Simulation summary

DFT-PBEsol gives B1 lanthanum monoselenide a formation energy from the elements of -2.03 eV atom⁻¹. In experiments on it, the formation enthalpy is -2.065 eV/atom (298.15 K, derived from measured atomisation enthalpy, Knudsen effusion mass spectrometry). DFT-r2SCAN gives Al3NiPtIr in No. 99 a bulk modulus K of 209 GPa. DFT-PBEsol predicts that body-centered cubic lithium (initial structure: I-43d) has a volumetric mass density of 0.569 g/cm3, a mean nearest-neighbour distance of 2.974 Å, a unit-cell parameter a of 3.434 Å and a shortest distance between lithium and a neighbouring atom of 2.974 Å. When Li (Im-3m) is measured, the density is 0.53 g/cm³ (bcc, 293 K) and a = 3.51 Å. DFT-r2SCAN predicts that NbHfC2 in No. 123 (at the lattice parameters of TaNbC2) has a N(E) within ~0.2 eV of E_F of 0.269 states/eV per atom and an average Fermi velocity of 7.758 10⁵ m/s. PBEsol+D3(BJ) predicts that Al2GaP3 in No. 119 has a calculated lowest direct bandgap of 1.726 eV. PW91 predicts that ZnMgO2 in No. 123 (+2.4% (001) biaxial strain, out-of-plane dimension fixed) has a calculated band gap of 1.20 eV. In the lab, ZnMgO2 (alloy, P63mc) shows a band gap of 4.5 eV (film). DFT (LDA) gives brucite (MgH2O2) (+3% (0001) biaxial strain, out-of-plane dimension fixed) an energy relative to the unstrained structure of 8.883 meV/atom and an average of the two in-plane principal stresses (tension taken as positive) of 6.351 GPa. DFT-PBEsol gives cubic barium chloride in No. 225 (remark: without LO-TO splitting) a highest-frequency Γ mode without LO–TO splitting of 166 1/cm. DFT-r2SCAN predicts that Al3NiPt in No. 156 has a formation energy from the elements of -0.85 eV atom⁻¹. DFT-r2SCAN predicts that rock-salt RbBr in Fm-3m has a conduction-band effective mass of 0.39 mₑ. PBEsol on HSE06 bands + SOC gives wurtzite indium nitride ((0001) biaxial strain, ε = +3.6%) an electron mobility averaged over all directions at 300 K of 5221 cm²/Vs, a mean μ_e in the strained plane at 300 K of 5720 cm²/Vs, an out-of-plane electron mobility at 300 K under in-plane strain of 4223 cm²/Vs, a p-type carrier mobility at 300 K (orientational average) of 86.27 cm²/Vs and a component of the hole mobility tensor normal to the strained plane at 300 K of 160.3 cm²/Vs. Measurements on InN (wurtzite, P63mc) find an electron mobility of 3200 cm²/(V s) (298 K, low doping). Measurements on unstrained InN (wurtzite, P63mc) find a hole mobility of 30 cm²/(V s) (300 K). DFT-PBEsol gives silicon carbide in No. 156 ((0001) biaxial strain, ε = -1.5%) a Voigt–Reuss–Hill shear modulus of 170.7 GPa, an E_VRH of 409.8 GPa, an elastic tensor component C11 of 521.0 GPa, an elastic tensor component C12 of 112.2 GPa and an elastic tensor component C13 of 64.95 GPa. Measurements on unstrained SiC (phase not stated) find a shear modulus of 168 GPa (298 K) and a Young's modulus of 420 GPa (fibre). DFT (LDA) gives Ga2CuLiTe4 in No. 82 a bulk modulus K of 47 GPa. r2SCAN+D3(BJ) gives cubic gallium arsenide ((001) biaxial strain, ε = -1%) a cell volume per atom of 22.3 Å^3/atom. As measured, unstrained GaAs (F-43m) has a volume of 22.59 Å³/atom (diffraction). GFN1-xTB (tight binding) gives SnSi5 in No. 119 ((001) biaxial strain, ε = -3%) a cell volume per atom of 22.7 Å^3/atom. DFT-PBEsol gives KF in Fm-3m (at 6 GPa) a cell volume per atom of 16.4 Å^3/atom. Measurements on KF (Fm-3m) at ambient pressure find a volume of 19.11 Å³/atom (diffraction). DFT (LDA) gives Ir3Ni in No. 123 a bulk modulus K of 360 GPa. DFT-r2SCAN predicts that AlB2-type scandium diboride has a room-temperature resistivity of 8.8 micro-ohm cm. When it is measured, the resistivity is 55 μΩ cm. DFT-PBEsol predicts that MgAgBi in F-43m (on the lattice of MgAgSb) has a N(E) within ~0.2 eV of E_F of 0.190 states/eV per atom and an average Fermi velocity of 8.595 10⁵ m/s. DFT-PBEsol predicts that GaBP2 in No. 115 (at the lattice parameters of GaBAs2) (remark: doubtful) has a total (electronic + ionic) dielectric constant of 13.1. PET-OMAD-S (machine-learned potential) predicts that CdBa3O4 in No. 221 has a Voigt–Reuss–Hill shear modulus of 41.49 GPa, an E_VRH of 105.5 GPa, a max. Γ phonon freq. (computed cell) of 247.5 1/cm, a VRH Poisson's ratio of 0.271, an isotropic aggregate V_P of 4.560 km/s and a speed of sound (shear waves, polycrystal) of 2.556 km/s. TASK predicts that rock-salt calcium selenide ((001) biaxial strain, ε = -1%) has a calculated lowest direct bandgap of 4.237 eV. Experiment gives unstrained CaSe (Fm-3m) a smallest direct gap of 4.9 eV (at an unstated temperature). DFT (LDA) gives InCsSe2 in No. 140 (at the lattice parameters of TlInSe2) a calculated lowest direct bandgap of 1.605 eV. DFT-PBE gives rock-salt lead telluride a cell volume per atom of 35.4 Å^3/atom. When PbTe (Fm-3m) is measured, the volume is 33.60 Å³/atom (diffraction). revPBE predicts that AlB2N3 in I-4m2 (-0.8% biaxial strain in the (001) plane) has a cell volume per atom of 7.4 Å^3/atom. MACE-MPA-0 (machine-learned potential) gives rock-salt lanthanum arsenide in No. 225 a cell volume per atom of 29.8 Å^3/atom. In the lab, LaAs (Fm-3m) shows a volume of 28.72 Å³/atom (diffraction). GW (G₀W₀@PBEsol) gives antifluorite lithium selenide (at 6 gigapascals) a calculated band gap of 4.21 eV. DFT (LDA) gives PbCl2-type barium iodide a directional harmonic mean hole mass ⟨1/m_h*⟩⁻¹ of 0.740 mₑ. optB88-vdW predicts that SnAuLi2 in No. 216 has a cell volume per atom of 17.8 Å^3/atom. As measured, it has a volume of 16.68 Å³/atom (diffraction). DFT-PBEsol predicts that rutile-type silica has a Voigt–Reuss–Hill shear modulus of 211.3 GPa, an E_VRH of 511.4 GPa, an elastic tensor component C11 of 424.8 GPa, an elastic tensor component C12 of 199.9 GPa, an elastic tensor component C13 of 184.4 GPa and an elastic tensor component C33 of 716.3 GPa. Experimentally, it has a shear modulus of 220 GPa (stishovite, 298 K, Voigt-Reuss-Hill average), a Young's modulus of 536.2 GPa (stishovite), a C11 of 453 GPa (stishovite (rutile structure), 298 K), a C12 of 211 GPa (stishovite (rutile structure), 298 K), a C13 of 203 GPa (stishovite (rutile structure), 298 K) and a C33 of 776 GPa (stishovite (rutile structure), 298 K). DFT-PBEsol gives B2 ScCu a Θ_D (elastic) of 369.7 K. DFT (LDA) gives hexagonal-diamond germanium in No. 194 (2H diamond input geometry) a cell volume per atom of 22.3 Å^3/atom. Experimentally, Ge (Fd-3m) has a volume of 22.64 Å³/atom (298 K, diffraction).